compound & space group & case & theory & remark & result & measured \\
\hline
wurtzite AgBr & P63mc & - & PBE & - & calculated band gap 1.1 eV & AgBr (Fm-3m): band gap 2.5 eV (powder, UV-vis diffuse reflectance) \\
wurtzite BeO & P6_3mc & +2.4% biaxial strain in the (10-10) plane & PBE+D3 & - & lowest zone-centre optic mode frequency (negative when imaginary) 318.6 1/cm & - \\
NbTeF2 & P4/mmm & - & r2SCAN & - & V/N 22 Å³/atom & - \\
trigonal Co5 Cu1 Ni2 & P3m1 & - & PBE & - & electronic density of states near the Fermi level (within about 0.2 eV) 0.952 states/eV per atom; degree of spin polarisation around E_F -66.83 %; largest local magnetic moment (spin contribution) 1.698 μB & - \\
cubic Br3 Pb1 Rb1 & Pm-3m & on the lattice of RbCdBr3 & WC & doubtful: the gap is so narrow that the bands may be inverted & average electron effective mass 0.06 m0 & - \\
hexagonal Ge1 Pt6 Si2 & P-6 & - & PBE & - & V/N 15 Å³/atom & - \\
Ta2W2Se3STe4 & - & sheet & PBE & - & ⟨d_NN⟩ 2.577 Å; thickness between the outermost atoms 3.904 Å; lattice parameter a 6.970 Å; b-axis length 12.04 Å; mean W-site bond distance (CN = 6) 2.650 Å & - \\
monoclinic Ge1 Nb1 Si3 Ti1 & C2 & +1% uniaxial strain along [100] & PBEsol & - & maximum first-shell Si–neighbour separation r_max 3.277 Å; average transverse strain -0.155 % & - \\
trigonal Mg3 S5 Se1 Zn3 & P3m1 & -1.5% uniaxial strain along [11-20] & PBE & - & V/N 22 Å³/atom & - \\
MoSeTe & P-6m2 & - & optB88-vdW & doubtful: it includes the strain energy of another functional's geometry & ΔH_f -0.4 eV atom⁻¹ & - \\
monoclinic Cd1 O6 Sn2 Zn1 & Cm & -1.5% uniaxial strain along [001] & SevenNet-l3i5 (machine-learned potential) & - & energy difference ΔE with respect to the unstrained lattice 0.312 meV/atom; uniaxial normal stress (compression negative) -0.510 GPa & - \\
tetragonal Al2 Co1 W1 & P4/mmm & - & revPBE & - & electronic density of states near the Fermi level (within about 0.2 eV) 0.525 states/eV per atom; avg. Fermi velocity v_F 4.206 10⁵ m/s & - \\